6H-BaFeO$_{3}$ (P6$_{3}$/mmc, no. 194) / r²SCAN+rVV10 (remark: the magnetic order is undecided) / largest atomic moment: 3.63 μB / magnetisation: 0.63 T / size of the spin polarisation at Fermi level: 100 % / lead of parallel spins over the best other order: 4 meV per magnetic atom; vs measured: BaFeO3 (cubic perovskite, Pm-3m): saturation moment per atom 0.7 μB (powder, in a saturating field, magnetisation)
MnCoB$_{3}$ (Cmcm, no. 63) / r2SCAN meta-GGA / largest atomic moment: 2.61 μB / magnetisation: 0.00 T / size of the spin polarisation at Fermi level: 0.00 % / lead of parallel spins over the best other order: -95 meV per magnetic atom
GdTiO3Cl (C2/m) / r²SCAN+U (remark: the magnetic order is undecided) / largest atomic moment: 6.82 μB / magnetisation: 0.00 T / lead of parallel spins over the best other order: 0.0 meV per magnetic atom
AgSc$_{16}$W$_{15}$N$_{48}$ (P1, no. 1) / r2SCAN meta-GGA (remark: the magnetic order is undecided) / largest atomic moment: 0.61 μB / magnetisation: 0.01 T / lead of parallel spins over the best other order: 0.0 meV per magnetic atom
Mn$_{5}$ZnGa$_{4}$ (P4/mmm, no. 123) / r2SCAN meta-GGA (remark: the magnetic order is undecided) / largest atomic moment: 3.50 μB / magnetisation: 0.28 T / size of the spin polarisation at Fermi level: 16 % / lead of parallel spins over the best other order: -53 meV per magnetic atom
YMgNi$_{4}$ (F$\bar{4}$3m, no. 216) / r2SCAN meta-GGA (remark: the magnetic order is undecided) / largest atomic moment: 0.16 μB / magnetisation: 0.07 T / size of the spin polarisation at Fermi level: 26 % / lead of parallel spins over the best other order: 1 meV per magnetic atom
ZnMnTeO$_{6}$ (P312, no. 149) / r²SCAN+U+rVV10 / largest atomic moment: 2.58 μB / magnetisation: 0.00 T / lead of parallel spins over the best other order: -2 meV per magnetic atom
Cs$_{3}$BaCu$_{4}$(SO$_{4}$)$_{8}$ (P1, no. 1) / r²SCAN+U (remark: the magnetic order is undecided) / largest atomic moment: 1.03 μB / magnetisation: 0.05 T / lead of parallel spins over the best other order: -6 meV per magnetic atom